With PBEsol, we obtain for AlHfZr4 (Amm2, No. 38) a V/N of 21.1 Å³ per atom.
Calculations on the (11-20) surface plane of AgCoRu2 (P3m1, No. 156) (5.4 Å slab) with PBEsol (remark: doubtful) yield an average nearest-neighbor distance of 2.463 Å, a film thickness (nucleus to nucleus) of 4.299 Å and a shortest interatomic contact of 2.302 Å.
Calculations on BaSrCaLaTe4 (P2/m) with HSE06 yield a ΔHf of -1.87 eV atom⁻¹.
Calculations on a substitutional zinc impurity at the copper site (ZnCu) (next to 2 Co, 6 Cu and 4 Ni) in CoCu2Ni (P2/m, No. 10) (Zn doping level: 6.25%) with PBEsol yield a density of states within about 0.4 eV of the Fermi energy of 0.995 states/eV per atom, a DOS spin polarization near EF of -54.96 %, a total spin magnetic moment of the cell of 14.53 μB and a maximum spin magnetic moment on a single atom of 1.525 μB.
Calculations on SiV7 (I4/mmm, No. 139) with PBEsol yield a bulk modulus of 199 GPa.
With HSE06, we obtain for AlNb5PtW (Pmm2, No. 25) (remark: doubtful: it includes the strain energy of another functional's geometry) a ΔHf of -0.32 eV atom⁻¹.
Calculations on the (10-10) surface plane of Nb3Pt2V3 (R32, No. 155) (10.1 Å slab) with HSE06 yield a density of states within about 0.2 eV of the Fermi energy of 0.743 states/eV per atom.
With PET-OMat-S (machine-learned potential), we obtain for a substitutional tantalum impurity at the yttrium site (TaY) (16-fold site) in Cu7Y3Zn2 (C2/m, No. 12) (1 out of 9) an energy of substitution of 1.67 eV.
Calculations on AgHfHgTi (Cmm2, No. 35) with HSE06 yield a V/N of 19.3 Å³ per atom.
With r2SCAN+rVV10, we obtain for an ultrathin sheet of Bi2MgTe4 (R-3m, No. 166) (1-layer-thick film) a cleavage energy Ecl of 0.30 J/m2.
Calculations on Mg substituting for Ni in Ni2SiO4 (Fd-3m) (1 in 8) with PBEsol yield an energy of substitution of -4.70 eV.
Calculations on the (010) surface plane of LaO4Y (Cm, No. 8) (5.9 Å slab) with r2SCAN+D3(BJ) yield a theoretical minimum direct band gap of 2.976 eV.
With PBEsol, we obtain for lanthanum titanium trioxide (C2/m, No. 12) a V/N of 14.8 Å³ per atom. As measured, LaTiO3 (Pm-3m) has a volume of 12.05 Å³/atom (diffraction).
Calculations on the (100) surface plane of Ag2AlBSe4 (I-4, No. 82) (14.4 Å slab) with r2SCAN (remark: doubtful: it includes the strain energy of another functional's geometry) yield a γ_surf of 0.65 J/m2.
With rVV10, we obtain for a neutral selenium antisite on the sulfur site (SeS) (site 1 of 3) in ordered PtS0.75SeTe0.25 (Cm, No. 8) (calculated in a cell of 24 atoms) (remark: doubtful: it relaxed to a cell whose proportions differ from the given one's by over 8%) a density of states within about 0.4 eV of the Fermi energy of 0.265 states/eV per atom.
Calculations on a substitutional iron impurity at the titanium site (FeTi) in alpha-titanium(III) oxide (1 out of 16) with r2SCAN+rVV10 yield an energy of substitution of 3.24 eV.
With MS0, we obtain for Al5Ga (P-6m2, No. 187) a theoretical E_gap of 0.00 eV.
Calculations on S3Sc6Se2 (C2/m, No. 12) with LDA yield a density of states within about 0.4 eV of the Fermi energy of 0.549 states/eV per atom.
Calculations on an ultrathin sheet of CaClO (C2/m, No. 12) (number of layers: 2) with HISS yield a theoretical E_gap of 6.27 eV.
Calculations on a substitutional hafnium impurity at the zinc site (HfZn) in zinc telluride (F-43m, No. 216) (Hf doping level: 6.25%) with DD-r2SCANH yield a theoretical largest spacing between adjacent energy levels near the Fermi level of 1.507 eV, a theoretical HOMO-LUMO gap of 0.882 eV, a total spin magnetic moment of the cell of 2 μB and a maximum spin magnetic moment on a single atom of 0.971 μB. In the lab, undoped ZnTe (F-43m) shows a band gap of 2.28 eV (298 K).
Calculations on Cu2Pd5Ti (I4/mmm, No. 139) with HSE12 yield a theoretical E_gap of 0.00 eV.
Calculations on a neutral aluminum monovacancy (VAl) (site 4 of 6) in ordered AlAs0.375Sb0.625 (Pm, No. 6) (calculated in a cell of 64 atoms) with r2SCAN yield an average outward relaxation of the first-neighbor shell around the defect of -0.228 Å and a largest host-atom relaxation distance of 0.466 Å.
With r2SCAN+D3(BJ)-ATM, we obtain for the (110) surface plane of Bi2MgSr2 (Cmc2_1, No. 36) (18.8 Å slab) a theoretical minimum direct band gap of 0.754 eV.
Calculations on a Rb-for-K substitution (next to 6 Br) in K₅HBr₄ (No. 139) (1 in 15) with WC (remark: doubtful: it includes the strain energy of another functional's geometry) yield an energy of substitution of 0.05 eV.
With r2SCAN, we obtain for a neutral Cu vacancy (6-fold site) in Ag7Cu3 (R-3m) (40-atom cell) a density of states within about 0.4 eV of the Fermi energy of 0.269 states/eV per atom.
Calculations on a film, in (11-20) orientation, of CoCu3Ni (ca. 7 Å thick, outermost cobalt exchanged for iridium) with r2SCAN yield a net magnetic moment μ of 0.39 μB per atom.
Calculations on Cu2MgMnS4 (I-42m, No. 121) with PBEsol yield a density of states within about 0.2 eV of the Fermi energy of 0.326 states/eV per atom, a DOS spin polarization near EF of 99.52 %, a shear modulus (VRH average) of 15.34 GPa, an E_Hill of 43.25 GPa, an elastic stiffness coefficient c11 of 91.84 GPa and an elastic stiffness coefficient c12 of 77.68 GPa.
Calculations on ordered Cd0.8Zn0.2S0.8Se0.2 (Imm2, No. 44) with HISS+SOC yield a theoretical minimum direct band gap of 2.344 eV.
With HSE06+D3(BJ), we obtain for AlGaNP (P3m1, No. 156) a theoretical E_gap of 0.00 eV.
With PET-OMat-S (machine-learned potential), we obtain for NiCu2Sn4 (C2/m) a bulk modulus of 79 GPa.
With PET-MAD-S 1.6 (machine-learned potential), we obtain for Hf8C4N (R-3m) a V/N of 15.0 Å³ per atom.
With HSE06, we obtain for Fe2MgO8P2 (P1, No. 1) a maximum spin magnetic moment on a single atom of 3.421 μB.